Calculated properties

* BiO₆Sr₃ in R3̄, no. 148, Sb substituting for Bi (site 2 of 2), 1 of 4 replaced: r2SCAN length of lattice vector a 10.07 angstrom, lattice parameter c 11.79 angstrom, average distance from the dopant site to its 6 nearest neighbors 2.001 angstrom, change in cell volume per atom -1.185 %
* TmFe4Cu3O12 in Im-3: PBEsol length of lattice vector a 7.080 angstrom [observed: a = 7.309 Å (300 K, diffraction)]
* ordered Rb₂S₀.₅Se₀.₅ in P4/mmm, no. 123: r2SCAN length of lattice vector a 5.589 angstrom, lattice parameter c 7.920 angstrom
* Bi₂Se₃ in Cm, no. 8: r2SCAN+D3(BJ) length of lattice vector a 7.142 angstrom, lattice parameter b 4.130 angstrom, lattice parameter c 10.22 angstrom, D_calc 7.423 g/cc, ⟨d_NN⟩ 2.894 angstrom, average distance from Se to its 3 nearest neighbors 2.929 angstrom [observed: Bi2Se3 (paraguanajuatite, R-3m): density = 7.704 g/cm³ (X-ray density from synthetic cell, X-ray cell)]
* C₃Ti₂V₂ in C2/m, no. 12: PBEsol length of lattice vector a 9.976 angstrom, lattice parameter b 3.000 angstrom, lattice parameter c 5.081 angstrom, D_calc 5.254 g/cc, ⟨d_NN⟩ 2.024 angstrom, angle between the a and c axes of the conventional cell 103.7 degrees
* In2Ga6P7As in R3m, Sn substituting for Ga (site 5 of 6), 1 in 18: r2SCAN length of lattice vector a 3.982 angstrom, lattice parameter c 77.62 angstrom, average distance from the dopant site to its 4 nearest neighbors 2.567 angstrom, change in cell volume per atom 1.423 %
* SSe in P2₁2₁2₁, no. 19, As substituting for S (site 2 of 2), 1 of 16 replaced: r2SCAN+D3(BJ) length of lattice vector a 6.783 angstrom, lattice parameter b 7.382 angstrom, lattice parameter c 8.467 angstrom, average distance from the dopant site to its 2 nearest neighbors 2.420 angstrom, change in cell volume per atom 0.214 %
* Fe₄Ga₃V in I4/mmm, no. 139, Cd substituting for Ga (site 2 of 2), 1 of 15 replaced: PBEsol length of lattice vector a 4.029 angstrom, lattice parameter c 11.40 angstrom, average distance from the dopant site to its 8 nearest neighbors 2.546 angstrom, change in cell volume per atom 1.340 %
* CeI₄Sr in C2/c, no. 15: PBEsol length of lattice vector a 10.06 angstrom, lattice parameter b 14.58 angstrom, lattice parameter c 7.355 angstrom, D_calc 5.483 g/cc, ⟨d_NN⟩ 3.277 angstrom, angle between the a and c axes of the conventional cell 124.4 degrees [observed: b = 14.783 Å (single crystal, single-crystal X-ray diffraction, on the paper's own axes)]
* AsIn₄PSb₂ in I4̄2m, no. 121: r2SCAN length of lattice vector a 6.278 angstrom, lattice parameter c 12.59 angstrom
* CdGe₂O₇Sn in Imma, no. 74: HSE06 length of lattice vector a 6.653 angstrom, lattice parameter b 7.021 angstrom, lattice parameter c 9.897 angstrom
* B₂Fe₂NbTa in Amm2, no. 38, Cu substituting for Fe (next to 1 B, 4 Fe, 1 Nb and 4 Ta), 1 of 10 replaced: r2SCAN length of lattice vector a 3.076 angstrom, lattice parameter b 3.229 angstrom, lattice parameter c 13.89 angstrom, average distance from the dopant site to its 10 nearest neighbors 2.637 angstrom, change in cell volume per atom 0.036 %